Computed values

Within PBE0@PBE, InGaO3 in Cm is found to have a computed band gap of 3.5 eV. As measured, InGaO3 (β-Ga2O3 type, C2/m) has a band gap of 3.3 eV (approximate).
CuAgCl2 in P4/mmm was studied in MACE-MPA-0+D3(BJ) (machine-learned potential), where its E_f equals -0.4 eV per atom.
wurtzite ZnTe was studied in GGA-PBEsol, where its computed direct band gap equals 1.303 eV. Experimentally, ZnTe (P63mc) has a band gap of 2.3 eV (nanostructure, micro-photoluminescence of single nanowires at room temperature).
Within DFT-LDA, Y3In3AlGaN8 in Cm (+2.4% uniaxial strain along [001]) is found to have a direction-averaged hole mass mh (harmonic mean) of 1.146 mₑ, an E_strain of 2.244 meV atom⁻¹ and a σ_uniaxial (tensile > 0) of 2.236 GPa.
Within PET-OMat-S (machine-learned potential), Li2TlIn in F-43m is found to have a lowest Γ-point phonon frequency excluding acoustic modes (imaginary reported as negative) of 84.17 cm-1.
GaAlAs2 in P-4m2 was studied in GFN1-xTB (tight binding), where its GH equals 28.42 GPa and its Young's modulus (Voigt–Reuss–Hill average) equals 74.02 GPa.
SrCaGaTaO6 in I-4 was studied in r²SCAN (remark: doubtful), where its direction-averaged hole mass mh (harmonic mean) equals 1.911 mₑ.
Within r2SCAN+D3(BJ), AlB3N4 in P-6m2 is found to have a lattice constant a of 2.695 angstrom, a unit-cell parameter c of 13.58 angstrom, a theoretical density of 2.244 g/cm^3, an average nearest-neighbor distance ⟨dNN⟩ of 1.556 angstrom, a shortest bond length from B to its first coordination sphere of 1.556 angstrom and a largest B–ligand distance in the first coordination shell of 1.556 angstrom.